| Compound | Space group | System | measured | Functional | Remark | Result |
|---|---|---|---|---|---|---|
| NiAl | R-3m | +0.8% biaxial strain in the (0001) plane | - | DFT (LDA) | - | mean density of states in a window of roughly ±0.2 eV centred on E_F 0.372 states/eV per atom; mean Fermi speed 6.655 10⁵ m/s; strain energy 1.476 meV/atom; mean biaxial stress (tension positive) 2.524 GPa |
| Sr₃CoIrO₆ | No. 15 | - | - | PBE+U | - | E_form -2.33 eV atom⁻¹ |
| BaSrTiSnO₆ | No. 47 | +2.4% (100) biaxial strain | - | rigid-ion Morse (force field) | - | volume per atom 13.5 Å^3/atom |
| zinc blende molybdenum mononitride | - | - | - | DFT-PBEsol | - | mean density of states in a window of roughly ±0.2 eV centred on E_F 1.038 states/eV per atom; mean Fermi speed 3.828 10⁵ m/s; relative total energy (P63mc phase taken as zero) 422.9 meV/atom |
| Li₇NbO₆ | No. 146 | +2% (0001) biaxial strain | - | DFT-PBE | - | hole eff. mass (directional harmonic avg.) 1.221 mₑ |
| CoInO₃ | No. 155 | external pressure of 4 GPa | - | DFT-HSE06 | - | calculated band gap E_g 3.61 eV |
| β-FeB | Pnma | - | a = 5.505 Å (powder XRD, on the paper's own axes), density = 6.75 g/cm³ | DFT-PBE | - | a-axis length 5.443 angstrom; unit-cell edge length b 2.948 angstrom; c 4.004 angstrom; density 6.891 g/cm^3; mean NN distance 1.968 angstrom; minimum first-shell coordination distance d_min of B 1.792 angstrom |
| ordered Sn₀.₅Ge₀.₅O₂ | No. 31 | - | - | DFT-PBE | - | volume per atom 11.2 Å^3/atom |
| SnHfO3 | R-3 | +1.5% biaxial strain in the (0001) plane | - | r2SCAN+rVV10 | - | average electron effective mass 0.99 mₑ |
| ordered Sn₀.₄Si₀.₆ | No. 160 | - | - | DFT-PBE | - | E_form 0.18 eV atom⁻¹ |
| Nb3MoS8 | Pmm2 | +1% uniaxial strain along [001] | - | rev-vdW-DF2 | - | a-axis length 3.279 angstrom; unit-cell edge length b 12.13 angstrom; c 5.760 angstrom; density 4.574 g/cm^3; mean NN distance 2.452 angstrom; minimum first-shell coordination distance d_min of Nb 2.459 angstrom |
| LiCu₂ | No. 191 | - | - | PBE+D3(BJ) | - | mean density of states in a window of roughly ±0.2 eV centred on E_F 0.294 states/eV per atom |
| ordered Sn₀.₂₅Ge₀.₇₅O₂ | No. 156 | - | - | revPBE+D3(BJ) | - | calculated smallest direct gap 1.740 eV |
| ZnSiN2 | R3m | - | - | PET-MAD-S 1.6 (machine-learned potential) | - | bulk modulus B_0 186 GPa |
| Te₂MoO₉ | No. 65 | - | - | DFT-HSE06 | - | calculated band gap E_g 1.30 eV |
| niobium(IV) carbide (NbC) | No. 194 | lattice parameters set to NbN values | NbC (Fm-3m): bulk modulus = 307 GPa (initial value from lattice parameter compression, shock-based marker pressure scale, high-pressure X-ray diffraction) | DFT-PBEsol | - | bulk modulus B_0 395 GPa |
| Li₅CdAg₆Sn₄ | No. 42 | -1% uniaxial strain parallel to [001] | - | PW91 | - | mean density of states in a window of roughly ±0.4 eV centred on E_F 0.273 states/eV per atom |
| Mn₂Fe₅NiB₄ | No. 6 | - | - | PET-OMat-S (machine-learned potential) | - | Hill shear modulus 118.0 GPa; polycrystalline Young's modulus (Hill) 284.2 GPa; polycrystalline Poisson's ratio ν (Hill average) 0.204; polycrystalline longitudinal elastic wave velocity v_l 6.479 km/s; aggregate shear-wave velocity V_S 3.949 km/s; Debye temperature from elastic constants 624.8 K |
| Be₃ZnO₄ | No. 121 | +1.5% (001) biaxial strain | - | GW (G0W0 from PBE) | - | calculated smallest direct gap 6.771 eV |
| niobium monophosphide (NbP) | No. 109 | - | band gap = 0 eV (a metal, no gap) | r2SCAN+rVV10 | - | calculated band gap E_g 0.00 eV |
| AlGa₂Sb₃ | No. 156 | - | - | MACE-MPA-0 (machine-learned potential) | - | elastic stiffness constant C44 22.11 GPa; polycrystalline Poisson's ratio ν (Hill average) 0.284; Vickers hardness (empirical model) 3.858 GPa; polycrystalline longitudinal elastic wave velocity v_l 4.144 km/s; aggregate shear-wave velocity V_S 2.276 km/s; Debye temperature from elastic constants 243.5 K |
| AlB5N6 | R32 | -0.8% uniaxial strain along [11-20] | - | PBE+D3(BJ) | - | average lateral strain 0.139 % |
| tausonite (strontium titanium oxide) | - | - | - | DFT-PBEsol | doubtful | lowest q = 0 optical phonon frequency ν_opt (minus sign if imaginary) -69.81 cm⁻¹ |
| Hg3SeTe2 | I-4m2 | on the lattice of Cd3SeTe2 | - | DFT (LDA) | - | Debye temperature from elastic constants 133.7 K |